- cubic spinel Zn2GeO4 [No. 227]: DFT-PBEsol static k value 12.8; vs experiment: Zn2GeO4 (R-3): static permittivity = 7.02 (polycrystal, infrared dispersion analysis)
- NbAuAl [No. 194]: DFT-r2SCAN c-axis resistivity–mean free path product 12.40 10⁻¹⁶ Ω m²